Q: What does PBEsol give for InSc3N4 (space group C2/m, #12) ((001) plane strained biaxially by +2%)?
A: The ΔE vs. the undeformed cell is 11.03 meV/atom and the average in-plane normal stress (+ tensile, − compressive) is 7.402 GPa.

As measured, unstrained ZnS (F-43m) has a highest zone-centre phonon of 277 cm⁻¹ (Raman scattering at room temperature).
Q: What does PBEsol give for 4H-ZnS (space group P63mc) (+0.75% biaxial strain in the (0001) plane) (remark: without LO-TO splitting)?
A: The top zone-centre optical mode is 335 1/cm.

Q: What does PBE give for cubic CaZrO3 (space group Pm-3m)?
A: The calculated band gap is 3.34 eV.

Task: estimate the r2SCAN result for Ge3Si3N8 (space group Imm2, #44) ((001) plane strained biaxially by +1%).
Answer: a-axis lattice constant 5.688 Å, lattice parameter b 5.713 Å, cell length c 7.918 Å, crystallographic density D_x 5.346 g/cc, mean NN distance 1.860 Å and shortest N–neighbor distance in the first coordination shell 1.797 Å

Task: estimate the r2SCAN result for VAuSr3O6 (space group R-3c, #167).
Answer: magnetization M 0.00 μB per atom

Q: What does MS2 give for BeAl2O4 (space group Pnma)?
A: The reciprocal of the direction-averaged inverse hole effective mass is 1.111 m₀.

Q: What does SevenNet-0 (machine-learned potential) give for ScMnBe2Si2 (space group P-3m1, #164) (under an applied pressure of 4 GPa) (remark: doubtful: it relaxed to a cell whose proportions differ from the given one's by over 8%)?
A: The V/N is 11.8 Å^3/atom.

Task: estimate the PBE+D3(BJ) result for NbSnS3Se (space group P3m1).
Answer: crystallographic density D_x 5.218 g/cc, mean NN distance 2.562 Å, a-axis lattice constant 3.464 Å, cell length c 11.84 Å and mean Sn-site bond distance (CN = 6) 2.647 Å

Task: estimate the MACE-MPA-0 (machine-learned potential) result for FeScLa2O6 (space group P4/mmm, #123) (under an applied pressure of 5 GPa).
Answer: V/N 12.5 Å^3/atom

Q: What does MACE-MPA-0+D3(BJ) (machine-learned potential) give for HfSeTe (space group P2/m, #10) (+2.4% axial strain along [100] at fixed cross-section)?
A: The softest optical mode frequency at q = 0 (negative if unstable) is 51.72 1/cm.

Experimentally, Ga3AlN4 (alloy, P63mc) has a band gap of 3.95 eV (film, 106 nm, 300 K, spectroscopic ellipsometry).
Task: estimate the HSE06@PBE result for Ga3AlN4 (space group Pm) (+3% shear strain between [010] and [001]).
Answer: calculated direct gap E_g,dir 3.656 eV

Task: estimate the vdW-DF-cx result for K2NaCl3 (space group I4/mmm) (-3% biaxial strain in the (001) plane).
Answer: calculated band gap 5.29 eV

Q: What does PBE+D3(BJ) give for GaIn3S4 (space group P3m1, #156) (cell parameters taken from In3GaSe4)?
A: The calculated band gap is 0.48 eV.

When As (phase not stated) is measured, the Debye temperature is 282 K (calorimetric, near 0 K, from T^3 law).
Q: What does PBEsol give for As (space group Pm-3m) (remark: doubtful)?
A: The Poisson's ratio ν_H in the Hill approximation is 0.313, the aggregate compressional wave velocity V_P is 4.698 km s⁻¹, the aggregate shear-wave velocity V_S is 2.451 km s⁻¹ and the Debye temperature Θ_D from the average sound velocity is 300.3 K.

Task: estimate the r2SCAN+rVV10 result for VTiNb2O8 (space group C2/m, #12) (remark: doubtful: it includes the strain energy of another functional's geometry).
Answer: E_form -3.03 eV atom⁻¹

Q: What does PBE give for TiSnBa2O6 (space group P4/mmm, #123) ((110) plane strained biaxially by -1%)?
A: The a-axis lattice constant is 4.111 Å, the cell length c is 8.115 Å, the crystallographic density D_x is 6.506 g/cc, the mean NN distance is 2.182 Å, the shortest O–neighbor distance in the first coordination shell is 1.951 Å and the maximum distance from O to its first-shell neighbors is 2.106 Å.

Task: estimate the PBE result for In2AlGaO6 (space group R3) (-3% biaxial strain in the (0001) plane) (remark: doubtful).
Answer: reciprocal of the direction-averaged inverse hole effective mass 2.083 m₀ and ΔE vs. the undeformed cell 26.73 meV/atom

Q: What does MACE-MPA-0 (machine-learned potential) give for CsTlCl3 (space group Fm-3m)?
A: The E_form is -1.45 eV atom⁻¹.

Task: estimate the MACE-MPA-0 (machine-learned potential) result for AgAuSn (space group I4/mmm).
Answer: Hill shear modulus 15.37 GPa, Hill Young's modulus E_H 42.77 GPa, elastic constant C11 78.13 GPa, elastic constant C12 65.37 GPa, elastic constant C13 56.51 GPa and elastic constant C33 80.42 GPa

Q: What does PBEsol+SOC give for Mn2AsCl (space group P4mm, #99)?
A: The maximum site-projected spin moment is 3.470 Bohr magnetons.

Task: estimate the rev-vdW-DF2 result for Mo3WTe8 (space group P-6m2, #187).
Answer: V/N 25.4 Å^3/atom

Q: What does PBE give for Na6O2BrI (space group P4/mmm, #123)?
A: The elastic constant C13 is 16.58 GPa, the elastic constant C33 is 57.32 GPa and the elastic constant C44 is 20.89 GPa.

Q: What does LDA give for InGaP2 (space group P3m1)?
A: The E_form is -0.28 eV atom⁻¹.

Task: estimate the PBE+D3(BJ) result for Cd2I3Cl (space group R-3m, #166) ((0001) plane strained biaxially by +0.8%) (remark: doubtful).
Answer: reciprocal of the direction-averaged inverse hole effective mass 0.673 m₀